Ti2B2C in R-3m by PBEsol → calculated band gap 0.00 eV
hexagonal CuYO3 in P63/mmc, hexagonal by r2SCAN → volume 12.2 Å³ per atom
bis(dimethylamino)methylsilane at 100 °C by B3LYP-D3(BJ) saddle energies with OrbMol vibrations in transition-state theory and a hole-coating simulation → log10 of the exposure that coats the hole, in Pa·s 5.30, log10 of the slower surface's coated share -10.1
cubic Ir3Rh in Pm-3m, cubic by r2SCAN → density 20.05 g/cm³, energy above competing phases 10 meV/atom, cohesive energy 6.71 eV/atom, states at Fermi level 0.95 per eV per atom
trigonal Sc2HCl in P3m1, trigonal, face: (0 0 1) by r2SCAN → share of the equilibrium shape on {0001} 28 %
half-Heusler zirconium nickel tin by HSE06 → calculated band gap 0.59 eV [measured: band gap = 0.46 eV (activation of high-temperature resistivity)]
Si: silicon with 1 Ga, 1 N and 2 H added, and 1 Si removed, structure c40603 by PBEsol → energy from the start -3.17 eV
rhombohedral InKO2 in R-3m, rhombohedral by r2SCAN → hole self-trapping energy 0.46 eV, depth of the self-trapped hole's level 1.37 eV